First-principles data

hexagonal NaFeH3 [P63/mmc], udud magnetic order / DFT-LDA / net magnetic moment μ: 0.00 μB/atom
tetragonal CoNi2Zn [P4/mmm] / r2SCAN meta-GGA / net magnetic moment μ: 0.71 μB/atom
tetragonal Mn2Zn2N [P4/mmm], keeping the Mn2Cu2N lattice / HSE06 hybrid DFT / net magnetic moment μ: 1.34 μB/atom
hexagonal Mn3Ge [P63/mmc], at 16 GPa / r2SCAN+SOC / net magnetic moment μ: 1.26 μB/atom; vs expt.: Mn3Ge (D0_22, I4/mmm) at ambient pressure: saturation moment per atom = 0.23 μB (298 K, composition Mn3.4Ge)
tetragonal USbSe [P4/nmm] / TASK / net magnetic moment μ: 0.94 μB/atom; vs expt.: saturation moment per atom = 0.56 μB (5 K, spontaneous moment from easy-axis magnetisation)
monoclinic Na3CrH6 [C2/m] / TM / net magnetic moment μ: 0.30 μB/atom
Au3Ni4 [C2/m], on the lattice of Rh3Ni4 / DFT-LDA / net magnetic moment μ: 0.15 μB/atom
tetragonal Cs2FeBrF6 [I4/mmm], ferromagnetic / N12-SX / net magnetic moment μ: 0.50 μB/atom
orthorhombic VPSe [Immm], under biaxial strain of +2.25% in the (001) plane, other dimensions fixed / GGA-PBEsol / net magnetic moment μ: 0.11 μB/atom
Heusler MnPd2In / GGA-PBEsol / net magnetic moment μ: 1.05 μB/atom
trigonal TiVS4 [P-3m1] / HSE06+D3(BJ) / net magnetic moment μ: 0.17 μB/atom
rhombohedral MgRhF6 [R-3] / HSE06 hybrid DFT / net magnetic moment μ: 0.12 μB/atom
tetragonal MnAuAg [I4mm] / rSCAN / net magnetic moment μ: 1.38 μB/atom
Cu2CoGeTe4 [I-42m] / r2SCAN meta-GGA (remark: not the ground state) / net magnetic moment μ: 0.34 μB/atom
trigonal Tl2CuNiCl6 [P-3m1] / r2SCAN meta-GGA (remark: doubtful) / net magnetic moment μ: 0.30 μB/atom
rhombohedral Sb4MnSe8 [R-3m] / TASK / net magnetic moment μ: 0.33 μB/atom